When ordered Mg0.125Hg0.375Zn0.5S (Pm, monoclinic) (+2.25% uniaxial strain along [100]) is calculated with DFT-PBEsol, the volume is 22 Å³/atom.
We ran DFT-r2SCAN on Ni4In3Si3 (Pm) and found that its theoretical band gap is 0.0 eV.
We ran PBE+U on Ni6SrEu2As6 (Immm, orthorhombic) and found that its largest spin moment on one atom is 6.700 μB.
When CoCrF4 (Cmmm) is calculated with DFT-PBE, the density is 4.255 g/cm³, the mean distance to the nearest neighbour is 2.015 Å, the lattice constant a is 6.603 Å, the lattice constant b is 6.698 Å, the lattice constant c is 3.299 Å and the mean distance from the Cr site to its 6 nearest neighbours is 2.043 Å.
We ran DFT-PBE on ReHfS2Te2 (Imm2, orthorhombic) (+1% biaxial strain in the (001) plane) and found that its longest distance from Hf to its first shell of neighbours is 2.477 Å and its strain normal to the (001) plane is -1.112 %.
We ran DFT-PBE on Cd2SbBr (R-3m) and found that its volume is 29 Å³/atom.
We ran DFT (LDA) on a freestanding sheet of InS (on the lattice of InSe) and found that its lowest optical phonon at the zone centre (negative if imaginary) is 44.15 cm⁻¹.
When rock-salt YN (Fm-3m) is calculated with DFT-HSE06, the theoretical smallest direct gap is 1.581 eV. In experiments on it, the smallest direct gap is 1.45 eV (powder, optical absorption edge).
When rock-salt CsCl (Fm-3m) is calculated with GW (G0W0 from PBE), the theoretical band gap is 7.6 eV. As measured, CsCl (Pm-3m) has a band gap of 8.2 eV.
We ran PW91 on In4Au (Ccce, orthorhombic) (+3% shear strain between [001] and [010]) and found that its theoretical band gap is 0.0 eV.
When PtSnS3Se (P3m1, trigonal) (-2.4% biaxial strain in the (0001) plane) is calculated with GW (G0W0 from PBE), the theoretical band gap is 1.1 eV.
We ran PET-OMat-S (machine-learned potential) on ordered Mg0.25Zn0.75O (Pmm2, orthorhombic) (-1% biaxial strain in the (001) plane) and found that its volume is 12 Å³/atom.
We ran GLLB-SC on ordered Cd0.5Zn0.5SiO3 (R3, rhombohedral) (+3% biaxial strain in the (0001) plane) and found that its mean electron mass is 0.35 m_e.
We ran DFT-PBE on tetragonal Nb5Ge3 (-3% biaxial strain in the (110) plane) and found that its density of states within about 0.4 eV of the Fermi level is 0.445 states/eV per atom, its energy relative to the unstrained cell is 35.79 meV/atom and its mean in-plane stress, positive in tension is -11.57 GPa.
When a freestanding sheet of GaNaSSe is calculated with DFT-PBEsol (remark: doubtful), the work function is 5.1 eV.
We ran DFT-r2SCAN on FeLiNaF4 (Imma, orthorhombic) and found that its net moment is 0.6 μB/atom.
When WTeO3Se3 (Cmm2) (at 2 GPa) is calculated with DFT-PBE, the density of states within about 0.2 eV of the Fermi level is 0.621 states/eV per atom.
When ordered Hf0.25Ti0.75O2 (C222, orthorhombic) (-3% biaxial strain in the (001) plane, other dimensions held) is calculated with DFT-PBE, the theoretical smallest direct gap is 2.332 eV.
When SnInCu2Au2 (I4mm, tetragonal) is calculated with DFT-PBE, the volume is 19 Å³/atom.
We ran GFN1-xTB (tight binding) on alpha-Si3N4 (remark: doubtful) and found that its hole mass (harmonic mean over directions) is 2.505 m_e.
We ran r2SCAN+SOC on TaBe2 (Fd-3m, cubic) and found that its lowest optical phonon at the zone centre (negative if imaginary) is 177.8 cm⁻¹.
When CoScO3 perovskite (at 3 GPa) is calculated with DFT-PBEsol, the enthalpy relative to the P4mm structure is -444.5 meV/atom.
When Nb2SrC2 (P2/m, monoclinic) (+2% biaxial strain in the (010) plane) is calculated with DFT-r2SCAN, the lattice constant a is 5.131 Å, the lattice constant b is 3.229 Å, the lattice constant c is 5.919 Å, the density is 5.464 g/cm³, the mean distance to the nearest neighbour is 2.246 Å and the shortest distance from C to its first shell of neighbours is 2.031 Å.
When cubic MoBaO3 (+3% biaxial strain in the (110) plane) is calculated with DFT-PBEsol, the density is 6.997 g/cm³, the mean distance to the nearest neighbour is 2.173 Å, the shortest distance from Mo to its first shell of neighbours is 2.011 Å, the longest distance from Mo to its first shell of neighbours is 2.066 Å and the strain normal to the (110) plane is -2.508 %. Measurements on unstrained MoBaO3 (perovskite type, Pm-3m) find a density of 7.079 g/cm³ (X-ray cell volume).